Computed values

Calculations on LaMo2Ge2C (P4/mmm, tetragonal) with DFT-PBEsol yield an average volume per atom of 16.6 Å³/atom. Calculations on RhRu (Pm-3m, cubic) with DFT-r2SCAN yield a net magnetization of 1.20 Bohr magnetons per atom. With DFT-HSE06, we obtain for LiCaCO3F (P-6m2, hexagonal) a theoretical electronic band gap of 5.63 eV. Calculations on CF5NS2 (P-1, triclinic) (P = 3 GPa) with r²SCAN+D3(BJ) yield an average volume per atom of 12.6 Å³/atom. Measurements on CF5NS2 (P-1) at ambient pressure find a volume of 15.72 Å³/atom (diffraction). With LAK, we obtain for Ta4ZnC2P (P-6m2, hexagonal) an average volume per atom of 14.3 Å³/atom. With rev-vdW-DF2, we obtain for ordered Si0.5Ge0.1Sn0.4 (R3m, rhombohedral) (P = 2 GPa) an electronic DOS in a window of about ±0.2 eV centered on the Fermi energy of 0.029 states/eV per atom. With rMS-RPBEl, we obtain for AgSc3As2Se2 (P-4m2) a conduction-band effective mass of 1.43 m0. With PET-MAD-S 1.6+D3(BJ) (machine-learned potential), we obtain for PbCd4TeSe4 (Cm, monoclinic) an incompressibility of 27 GPa. With DFT-HSE06, we obtain for SrGeTe2 (R-3m, rhombohedral) (lattice parameters set to CaGeTe2 values) a theoretical direct band gap of 2.151 eV. With r²SCAN+D4, we obtain for ordered Cd0.25Zn0.75Te (P-4m2, tetragonal) an average volume per atom of 29.8 Å³/atom. Calculations on SrCaMgSe3 (C2/c, monoclinic) with r²SCAN+D3(BJ)-ATM yield an average volume per atom of 25.5 Å³/atom. With PET-OMat-S (machine-learned potential), we obtain for WFe2Ni (I4/mmm, tetragonal) (remark: without LO-TO splitting) a highest phonon wavenumber at q = 0 (without LO–TO splitting) of 245 cm^-1. With DFT-PBEsol, we obtain for BeZn2SSe2 (Imm2, orthorhombic) a static dielectric constant of 9.3. Calculations on Ta3Ag (Pm-3n, cubic) with DFT-r2SCAN yield an incompressibility of 196 GPa. With DFT-r2SCAN, we obtain for Cd4In6O12Te (I-43m) a static dielectric constant of 9.2. With HISS, we obtain for Pt4GeSi (P4/mmm) (remark: without LO-TO splitting) a highest phonon wavenumber at q = 0 (without LO–TO splitting) of 389 cm^-1.